First-principles data

Calculations on bcc iron with DFT-PBE yield a volume of 11.3 Å³ per atom. Experimentally, it has a volume of 11.78 Å³/atom (diffraction). With PBE+D3(BJ), we obtain for Mo1 Nb1 S2 Se2 (space group P-6m2) (superlattice, 2/2 stacking) a volume of 19.1 Å³ per atom. With EAM (force field), we obtain for Al1 Cu1 Pt2 (space group P4/mmm) (remark: doubtful: it relaxed to a cell whose proportions differ from the given one's by over 8%) a volume of 14.0 Å³ per atom. Calculations on Sr2ZnMoO6 (space group Fm-3m) with PET-OMAD-S+D3(BJ) (machine-learned potential) yield a volume of 12.1 Å³ per atom. Experimentally, Sr2ZnMoO6 (I4/m) has a volume of 12.46 Å³/atom (diffraction). With SevenNet-0 (machine-learned potential), we obtain for ordered In0.5Al0.5Sb0.5As0.5 (space group Pmm2) a volume of 29.6 Å³ per atom. With DFT-PBEsol, we obtain for Ag3 Au3 In1 Sn1 (space group P-6m2) (superlattice, 1/1 stacking) a volume of 18.1 Å³ per atom. Calculations on CuPt-ordered In0.5Ga0.5Sb with PET-OMat-S (machine-learned potential) yield a volume of 33.3 Å³ per atom. Calculations on Ag1 Sn1 (space group R-3m) with DFT-PBEsol yield a volume of 21.1 Å³ per atom. Calculations on 3R-WSe2 (space group R3m) with PBE+D3(BJ) yield a volume of 19.9 Å³ per atom. When WSe2 (P63/mmc) is measured, the volume is 20.26 Å³/atom (diffraction). Calculations on TiAlW4 (space group Cmme) (2 + 2 superlattice) with PET-OMat-S (machine-learned potential) yield a volume of 16.0 Å³ per atom. With DFT-PBE, we obtain for C2 Ta1 V1 (space group R-3m) a volume of 10.2 Å³ per atom. With SevenNet-0 (machine-learned potential), we obtain for Al1 La1 O6 Y2 (space group R3) a volume of 13.9 Å³ per atom.